Benchmark for FeCr2Te4 (C2/m)

Debye temperature
- calculated, r2SCAN: 238 K
- expt.: 199 K (single crystal, calorimetric, T^3 term of the heat capacity)